{"formula": "Cr2 Ni1 Pd1 Pt4", "sg": "I4/mmm", "xc": "HSE06", "average volume per atom [A^3/atom]": 14}
{"formula": "SrCa2F6", "sg": "P-31m", "case": "-0.8% biaxial strain in the (0001) plane", "xc": "PET-OMat-S (machine-learned potential)", "average volume per atom [A^3/atom]": 17}
{"formula": "Hg1 Sb4 Sn2 Zn1", "sg": "I-4", "xc": "PBEsol", "average volume per atom [A^3/atom]": 33}
{"formula": "GeSi2", "sg": "P3m1", "case": "+1.2% uniaxial strain along [0001]", "xc": "PBEsol", "average volume per atom [A^3/atom]": 21}
{"formula": "Bi1 Ge2 Mg2 P3", "sg": "C2", "xc": "r2SCAN", "average volume per atom [A^3/atom]": 25}
{"formula": "Co1 Ni2 Pd1", "sg": "R3m", "case": "-1.2% biaxial strain in the (0001) plane", "xc": "EAM (force field)", "average volume per atom [A^3/atom]": 12}
{"formula": "In3SbTe2", "sg": "Immm", "xc": "optB88-vdW", "average volume per atom [A^3/atom]": 30}
{"formula": "SnSi3", "sg": "Cm", "xc": "vdW-DF3-opt2", "average volume per atom [A^3/atom]": 24}
{"formula": "Ga2 Se6 Zn3", "sg": "R3", "case": "+1% uniaxial strain along [0001]", "xc": "PBEsol", "average volume per atom [A^3/atom]": 23}
{"formula": "Cu1 Sb1 Se1", "sg": "Pmn21", "xc": "r2SCAN", "average volume per atom [A^3/atom]": 21}
{"formula": "Mg2ZnO3", "sg": "Immm", "case": "at 4 GPa", "xc": "optB88-vdW", "average volume per atom [A^3/atom]": 10}
{"formula": "Ag2 As1 O8 P1 Sr2", "sg": "Amm2", "xc": "HSE06", "average volume per atom [A^3/atom]": 15}
{"formula": "SrIn2Se4", "sg": "I422", "xc": "MACE-MPA-0 (machine-learned potential)", "average volume per atom [A^3/atom]": 30}
{"formula": "As3 Cs1 Mg4", "sg": "P4/mmm", "xc": "PBEsol", "average volume per atom [A^3/atom]": 26}
{"formula": "Cd1 O5 Si1 Sn1", "sg": "C2/c", "xc": "r²SCAN+D3(BJ)-ATM", "average volume per atom [A^3/atom]": 12}
{"formula": "Ni2 Pd1 Pt1 Si2", "sg": "P3m1", "xc": "AM05", "remark": "doubtful: it relaxed to a cell whose proportions differ from the given one's by over 8%", "average volume per atom [A^3/atom]": 13}
{"formula": "La2 O6 Sr1 Zr1", "sg": "R3", "xc": "mBEEF", "average volume per atom [A^3/atom]": 16}
{"formula": "Al1 Mn1 Pb1", "sg": "I4mm", "xc": "HISS", "remark": "doubtful: it relaxed to a cell whose proportions differ from the given one's by over 8%", "average volume per atom [A^3/atom]": 22}
{"formula": "CsCu2RhCl6", "sg": "R-3", "case": "at 6 GPa", "xc": "PBEsol", "average volume per atom [A^3/atom]": 22}
{"formula": "Cd1 Cl1 I3 Rb2", "sg": "Immm", "xc": "SevenNet-l3i5 (machine-learned potential)", "average volume per atom [A^3/atom]": 43}
{"formula": "Pd1 Pt1 Sc2", "sg": "Fm-3m", "xc": "r2SCAN", "average volume per atom [A^3/atom]": 18}
{"formula": "Mn1 P1 Se4", "sg": "P-1", "xc": "rVV10", "average volume per atom [A^3/atom]": 22}
{"formula": "rock-salt ZrN", "sg": "Fm-3m", "xc": "HSE12s", "average volume per atom [A^3/atom]": 12, "measured": "volume 11.99 Å³/atom (diffraction)"}
{"formula": "Br1 Cl2 Nb1 O1", "sg": "C2/m", "case": "at 8 GPa", "xc": "rVV10", "average volume per atom [A^3/atom]": 20}
{"formula": "Ga1 Y2 Zn1", "sg": "Amm2", "xc": "r²SCAN+SOC", "average volume per atom [A^3/atom]": 24}
{"formula": "As3 In4 N1", "sg": "Pmm2", "xc": "HSE06", "average volume per atom [A^3/atom]": 25}
{"formula": "Bi2 Cs1 Hg2 Rb1", "sg": "P4mm", "xc": "MACE-MPA-0 (machine-learned potential)", "average volume per atom [A^3/atom]": 41}
{"formula": "Cd1 F6 Si1", "sg": "R-3", "xc": "PET-MAD-S 1.6+D3(BJ) (machine-learned potential)", "average volume per atom [A^3/atom]": 12}
{"formula": "Au1 Rh5", "sg": "P4/mmm", "xc": "optB88-vdW", "average volume per atom [A^3/atom]": 15}
{"formula": "CuInSe2", "sg": "P-4m2", "case": "+3% biaxial strain in the (001) plane", "xc": "PET-OMAD-S+D3(BJ) (machine-learned potential)", "average volume per atom [A^3/atom]": 24, "measured": "unstrained CuInSe2 (I-42d): volume 24.26 Å³/atom (diffraction)"}
{"formula": "PtCoO2 delafossite", "case": "at 10 GPa", "xc": "LDA", "average volume per atom [A^3/atom]": 10}
{"formula": "Ti2Se", "sg": "P4/nmm", "xc": "PBEsol", "average volume per atom [A^3/atom]": 17, "measured": "Ti2Se (Pnnm): volume 16.46 Å³/atom (diffraction)"}